Simulation summary

| Crystal | Space group | Case | experiment | Theory | Remark | Result |
|---|---|---|---|---|---|---|
| trigonal SrCa2N2 | P-3m1 | - | - | GLLB-SC | - | calculated band gap E_g 3.63 eV |
| tetragonal NaLaTiO4 | P4/nmm | - | a = 3.8 Å | hybrid DFT (HSE06) | - | density ρ 4.903 g/cm³; mean nearest-neighbor separation 2.052 Å; cell length a 3.858 Å; cell length c 12.46 Å; average Na-site bond length (4 nearest neighbors) 2.217 Å |
| trigonal Pb2TiS3Se3 | P3m1 | at the lattice parameters of Sn2TiS3Se3 | - | rVV10 | without LO-TO splitting | highest optical phonon frequency at Γ 279 cm-1 |
| tetragonal BaMg2Bi2 | I4/mmm | - | - | DFT (r2SCAN) | without LO-TO splitting | highest optical phonon frequency at Γ 248 cm-1 |
| monoclinic AlGa3SnSb2Te | Cm | - | - | DFT (r2SCAN) | - | average distance between Ga and its 4 nearest neighbours 2.679 Å; average distance between Al and its 4 nearest neighbours 2.679 Å |
| tetragonal BaAu2Zn2 | I4/mmm | - | - | SOGGA | without LO-TO splitting | highest optical phonon frequency at Γ 159 cm-1 |
| triclinic Au2In7Sn | P1 | - | - | DFT (r2SCAN) | - | ΔE_f -0.15 eV/atom |
| tetragonal Cs5AgCl4 | I4/mmm | at the lattice parameters of Cs5AgBr4 | - | DFT (PBEsol) | without LO-TO splitting | highest optical phonon frequency at Γ 122 cm-1 |
| orthorhombic W2NbIr | Ama2 | - | - | DFT (r2SCAN) | - | ΔE_f -0.16 eV/atom |
| tetragonal MgBi2O6 | P4_2/mnm | +3% axial strain in the [001] direction | unstrained MgBi2O6 (P42/mnm): optical gap 1.61 eV (diffuse reflectance) | hybrid DFT (HSE06) | - | calculated band gap E_g 0.84 eV |
| orthorhombic Hf3TaC4 | Pmmm | - | - | DFT (LDA) | - | ΔE_f -0.97 eV/atom |
| trigonal Cs3HF2 | P-3m1 | - | - | MS0 | - | electron effective mass 0.53 m_e |
| trigonal InGa2P3 | P3m1 | +0.8% (0001) biaxial strain | - | PET-MAD-S 1.6+D3(BJ) (machine-learned potential) | - | total energy per atom referenced to zero strain 1.412 meV atom⁻¹; mean in-plane stress σ_∥ (positive = tensile) 1.285 GPa |
| HfVC | Pmn21 | - | - | DFT (PBEsol) | - | atomic volume 13.2 Å^3/atom |
| orthorhombic Ag2O | Pnma | - | Ag2O (Pn-3m): volume 17.98 Å³/atom (diffraction) | DFT (PBEsol) | - | atomic volume 13.9 Å^3/atom |
| tetragonal Ta3Pd2 | I4/mmm | - | - | DFT (LDA) | - | ΔE_f -0.32 eV/atom |
| trigonal Ba3SrTa2O9 | P-3m1 | -2% (0001) biaxial strain | - | DFT (PBEsol) | without LO-TO splitting | highest optical phonon frequency at Γ 837 cm-1 |
| tetragonal Ti3Zn2Si | P4/mmm | - | - | HSEsol | - | calculated band gap E_g 0.00 eV |
| hexagonal GaBNAs | P-6m2 | external pressure of 1 GPa | - | r2SCAN+D3(BJ) | - | atomic volume 15.5 Å^3/atom |
| tetragonal Cu2InGaTe4 | I-42m | - | Cu2InGaTe4 (alloy, I-42d): band gap 1.27 eV (film, optical absorption) | hybrid DFT (HSE06) | - | calculated direct gap E_g,dir 0.818 eV |
| Ag4Pd4Ge | I4/mmm | - | - | MACE-MPA-0 (machine-learned potential) | - | softest optical mode frequency at q = 0 (negative if unstable) 72.34 cm-1 |
| orthorhombic Mg3MoP4 | Pmn2_1 | - | - | DFT (r2SCAN) | - | calculated band gap E_g 0.89 eV |
| BaCaCdS3 | Cmcm | - | - | DFT (r2SCAN) | - | atomic volume 26.1 Å^3/atom |
| orthorhombic In2Al2N3As | Cmm2 | external pressure of 4.5 GPa | - | DFT (r2SCAN) | - | cell length a 6.762 Å; b-axis lattice constant 7.112 Å; cell length c 4.961 Å; density ρ 5.576 g/cm³; mean nearest-neighbor separation 2.036 Å; shortest center-to-vertex distance in the N coordination polyhedron 1.899 Å |
| monoclinic LuSbCl6 | C2 | - | - | r2SCAN+D3(BJ) | - | calculated band gap E_g 3.83 eV |
| tetragonal Er2ScInO | P4/mmm | - | - | DFT (PBEsol) | - | magnetic moment 0.91 Bohr magnetons per atom |
| trigonal RbCu3Se2 | P-3m1 | - | - | mBJ | - | orientationally averaged effective hole mass (harmonic average) 0.774 m_e |
| WMo | Fd-3m | - | - | hybrid DFT (HSE06) | doubtful: it includes the strain energy of another functional's geometry | energy relative to the Cmmm phase 5.01 meV atom⁻¹ |
| orthorhombic BaGeO3 | - | - | BaGeO3 (hexagonal): refractive index 1.678 (at 589 nm, least principal value) | EV93 | - | ε_∞ (isotropic average) 3.155; n_∞ (orientational average) 1.776 |
| tetragonal LaAg2Ga2 | I4/mmm | - | - | hybrid DFT (HSE06) | - | D(E) averaged from about 0.2 eV below to about 0.2 eV above E_F 0.416 states/eV per atom |
| Sr2HfPtO6 | C2/m | +3% biaxial strain in the (001) plane, other dimensions held | - | r2SCAN+D3(BJ)-ATM | - | calculated band gap E_g 1.97 eV |
| graphite (C) | P6_3/mmc | under +2.4% shear between [11-20] and [0001] | unstrained C (graphite, P63/mmc): highest zone-centre phonon 1587 cm⁻¹ (single crystal, E1u mode, infrared-active) | r2SCAN+rVV10 | doubtful: the differences between the cells may be largely numerical noise or rounding; without LO-TO splitting | highest optical phonon frequency at Γ 1611 cm-1 |